Task: estimate the r2SCAN result for LuPO4 in I41/a.
Answer: volume 10.4 Å^3/atom
In the lab, LuPO4 (I41/amd) shows a volume of 11.44 Å³/atom (298 K, diffraction).

Task: estimate the MACE-MPA-0 (machine-learned potential) result for ordered ScNiPdZn0.5Cd0.5 in #115.
Answer: volume 15.9 Å^3/atom

Task: estimate the MACE-MPA-0 (machine-learned potential) result for ordered GaP0.2As0.4Sb0.4 in #8.
Answer: volume 25.3 Å^3/atom

Task: estimate the rSCAN result for Ba1 Bi1 Ca2 Pb1 S1 Sb1 in #107.
Answer: volume 34.4 Å^3/atom